Compound, Space group, Case, Method, Remark, Result, experimental value
Hf2GeN, P63/mmc, -, HSE06, -, heat of formation -1.13 eV per atom, -
Co7Cu, "Fm-3m, cubic", -, PBEsol+SOC, doubtful, average DOS within approximately ±0.2 eV of the Fermi level 1.237 states/eV per atom, -
Ag2BiAsO6, C2, +2.4% uniaxial strain along [100], PBEsol, -, min. optical phonon freq. at Γ (imag. as negative) 67.20 cm-1, -
Ba2YK5S6, "C2/m, monoclinic", -, PBEsol, -, average electron effective mass 0.48 m_e, -
Sn2GeSiO8, "Cmmm, orthorhombic", -, r²SCAN, -, atomic volume 10.3 Å^3/atom, -
alpha-selenium(IV) oxide, -, ε_biax = -3% in the (001) plane, r²SCAN+D3(BJ), -, strain perpendicular to the (001) plane 0.315 %, -
CrAu5, "P2/m, monoclinic", -, MACE-MPA-0 (machine-learned potential), not the ground state; without LO-TO splitting, highest phonon wavenumber at q = 0 (without LO–TO splitting) 167 cm-1, -
MgCd4S2Te3, "R3m, rhombohedral", -, r²SCAN, -, harmonic mean of the directional hole effective masses 0.297 m_e, -
CsLiSnBr4Cl2, "C2, monoclinic", ε_biax = -3% in the (001) plane, WC, -, calculated energy gap 1.94 eV, -
CaCP2, "R-3m, rhombohedral", -, r²SCAN, -, average electron effective mass 0.77 m_e, -
MgScSe2, "R-3m, rhombohedral", -, HISS, -, average DOS within approximately ±0.2 eV of the Fermi level 0.387 states/eV per atom; mean Fermi velocity ⟨vF⟩ 5.116 10⁵ m/s, -
SnSTe, "R-3m, rhombohedral", keeping the TiSTe lattice, rVV10, without LO-TO splitting, highest phonon wavenumber at q = 0 (without LO–TO splitting) 325 cm-1, -
MgCd2ZnTe4, "R3m, rhombohedral", -, r²SCAN, without LO-TO splitting, highest phonon wavenumber at q = 0 (without LO–TO splitting) 268 cm-1, -
AgAuSn2, "P4/mmm, tetragonal", -, HSEsol, -, average DOS within approximately ±0.2 eV of the Fermi level 0.331 states/eV per atom, -
Cs4BaSr3As2Sb2, "Fmm2, orthorhombic", -, r²SCAN, -, average electron effective mass 0.26 m_e, -
Ba2AgSb, "R3m, rhombohedral", -, r²SCAN, -, calculated energy gap 0.74 eV, -
Ti3CuN2, "P63/mmc, hexagonal", keeping the Ti3ZnN2 lattice, r²SCAN, -, calculated energy gap 0.00 eV, -
Hg5Se3Te2, Imm2, -, WC, -, calculated energy gap 0.00 eV, -
ZnSc2InN, "P4/mmm, tetragonal", -, PBEsol, -, "min. optical phonon freq. at Γ (imag. as negative) 52.86 cm-1; ρab (phonon-limited, 300 K) 32.39 μΩ·cm; phonon-induced electrical resistivity in the c direction at 300 K 45.96 μΩ·cm; electron-phonon interaction constant lambda 0.335; electronic mean free path ℓ at 300 K 6.422 nm", -
Ca2Pd4SiGeAs2, "Amm2, orthorhombic", -, r²SCAN-L, -, average DOS within approximately ±0.2 eV of the Fermi level 0.457 states/eV per atom, -
Mg3Ga2O6, "R3m, rhombohedral", "biaxially strained by -2.4% in the (0001) plane, cell otherwise fixed", r²SCAN, -, calculated Eg (direct) 3.765 eV, -
Ga3BP4, R3m, -, GFN1-xTB (tight binding), -, atomic volume 20.0 Å^3/atom, -
SrAu4ZnIn, I-4m2, -, LDA, -, atomic volume 18.9 Å^3/atom, -
hcp Ru, P63/mmc, -2% uniaxial strain along [1-100], EAM (force field), -, atomic volume 13.5 Å^3/atom, unstrained Ru (P63/mmc): volume = 13.57 Å³/atom (diffraction)